Simulation summary

Co2 Ir3 W1 (#12), -0.75% uniaxial strain along [001]; MACE-MPA-0 (machine-learned potential); cell volume per atom 13.6 Å³/atom
Na2UF8 (I4/mmm); r2SCAN meta-GGA; cell volume per atom 14.4 Å³/atom
Hf3Pt2NiAl3 (P-62m), +2.4% uniaxial strain along [0001]; DFT-LDA; cell volume per atom 16.1 Å³/atom
NiAs-type niobium monosulfide, at 2.5 GPa; BLYP; cell volume per atom 16.5 Å³/atom [experiment: NbS (P63/mmc) at ambient pressure: volume = 15.42 Å³/atom (diffraction)]
RuCu2Al3 (P-3m1); LAK; cell volume per atom 13.4 Å³/atom
Al1 Co2 Cu1 (#123); EAM (force field); cell volume per atom 12.6 Å³/atom
WIrCoCu (F-43m), at 4 GPa; SevenNet-l3i5 (machine-learned potential); cell volume per atom 13.4 Å³/atom
Mo5 W2 (#139); SevenNet-l3i5 (machine-learned potential); cell volume per atom 16.0 Å³/atom
N1 O2 Pb1 Sb1 (#123); rSCAN; cell volume per atom 13.2 Å³/atom
ScTaO4 (P21212); MACE-MPA-0+D3(BJ) (machine-learned potential); cell volume per atom 11.8 Å³/atom
Pd1 Pt1 Ta6 (#200), +0.8% uniaxial strain along [111]; EAM (force field); cell volume per atom 18.3 Å³/atom
Cu2 Rh1 Ti1 (#139), +1.5% uniaxial strain along [100]; BLYP; cell volume per atom 14.1 Å³/atom